Calculated properties

Formula, Space group, System, Functional, Result, expt.
fcc Ir, Fm-3m, -, BLYP, "stiffness matrix element C44 208.7 GPa; Poisson's ratio (Voigt–Reuss–Hill average) 0.246; longitudinal acoustic velocity (polycrystalline average) 5.084 km/s; speed of sound (shear waves, polycrystal) 2.952 km/s; Debye characteristic temperature from elastic data 393.5 K", "C44 = 270 GPa (0 K), Poisson's ratio = 0.26 (fcc, 298 K, annealed), longitudinal speed of sound = 5.416 km/s (cubic, 0 K), transverse speed of sound = 3050 m/s (fcc), Debye temperature = 420 K (cubic)"
Ni4Cu5Sn3, P3m1, -, PET-OMat-S (machine-learned potential), stiffness matrix element C44 27.26 GPa, -
β-Hg, -, -, GGA-PBEsol, stiffness matrix element C44 -1.99 GPa, -
InY6Li, P-6m2, with the lattice vectors of CaY6Li, PET-MAD-S 1.6 (machine-learned potential), stiffness matrix element C44 12.16 GPa, -
BaCa2Bi2, P-3m1, -, PET-OMat-S (machine-learned potential), "stiffness matrix element C44 19.33 GPa; Poisson's ratio (Voigt–Reuss–Hill average) 0.262; longitudinal acoustic velocity (polycrystalline average) 2.981 km/s; speed of sound (shear waves, polycrystal) 1.694 km/s; Debye characteristic temperature from elastic data 161.8 K", -
AgCu4CoSn2, R3m, -, PET-OMat-S (machine-learned potential), stiffness matrix element C44 17.31 GPa, -
AgLu2Ge2, P4/mbm, -, PET-OMat-S (machine-learned potential), "stiffness matrix element C44 66.12 GPa; Poisson's ratio (Voigt–Reuss–Hill average) 0.233; longitudinal acoustic velocity (polycrystalline average) 3.996 km/s; speed of sound (shear waves, polycrystal) 2.357 km/s; Debye characteristic temperature from elastic data 283.3 K", -
Y4As2Se3, P-6m2, -, r²SCAN, "stiffness matrix element C44 17.77 GPa; Poisson's ratio (Voigt–Reuss–Hill average) 0.318; longitudinal acoustic velocity (polycrystalline average) 4.351 km/s; speed of sound (shear waves, polycrystal) 2.247 km/s; Debye characteristic temperature from elastic data 247.5 K", -